When orthorhombic AuNa₂B₅O₉ (P2₁2₁2₁) is calculated with DFT-HSE06, the calculated band gap is 4.77 eV.
We ran DFT-HSE06 on Li2CdSiS4 (P-421m) and found that its calculated band gap is 3.84 eV. Experimentally, Li2CdSiS4 (orthorhombic, Pmn21) has a band gap of 3.76 eV.
When vysotskite (PdS) (P4₂/m) is calculated with DFT-HSE06, the calculated band gap is 0.88 eV. In the lab, it shows a band gap of 1.6 eV (approximate, n-type).
We ran DFT-HSE06 on rhombohedral lead hafnium zirconium oxide (Pb₅Hf₄ZrO₁₅) (R3̄) and found that its calculated band gap is 3.93 eV.
When Cd4Zn4S7 (F-43m) is calculated with QSGW, the calculated band gap is 2.64 eV.
We ran DFT-HSE06 on cubic CsSnCl3 (Pm-3m) and found that its calculated band gap is 1.14 eV. In experiments on it, the band gap is 2.83 eV (cubic perovskite, powder, 300 K, UV-visible diffuse reflectance).
We ran DFT-HSE06 on rhombohedral lutetium indium oxide (LuIn₃O₆) (R3) and found that its calculated band gap is 3.44 eV.
We ran DFT-HSE06 on cubic Hg₂Sb₂O₇ (Fd3̄m) and found that its calculated band gap is 1.48 eV.
We ran HSEsol on rhombohedral YPb₂SbO₆ (R3) and found that its calculated band gap is 4.08 eV.
When monoclinic Tl₂Ge₂O₇ (C2/m) is calculated with DFT-HSE06, the calculated band gap is 1.95 eV.
We ran DFT-HSE06 on RbGdTiO4 (P-421m) and found that its calculated band gap is 3.97 eV.
When monoclinic strontium niobium selenide (SrNb₂Se₄) (P2₁/m) is calculated with DFT-HSE06, the calculated band gap is 0.00 eV.
We ran DFT-r2SCAN on hexagonal TlTi₁₆Hf₈C₁₆S₁₂ (P6̄m2) and found that its calculated band gap is 0.00 eV.
We ran DFT-HSE06 on orthorhombic manganese tantalum nitride (Mn₂TaN₃) (Cmc2₁) and found that its calculated band gap is 2.69 eV.
We ran DFT-HSE06 on CeZnMoO6 (P21212) and found that its calculated band gap is 3.83 eV.
When triclinic AlBe₂CuTe₃Se (P1) is calculated with DFT-HSE06, the calculated band gap is 2.30 eV.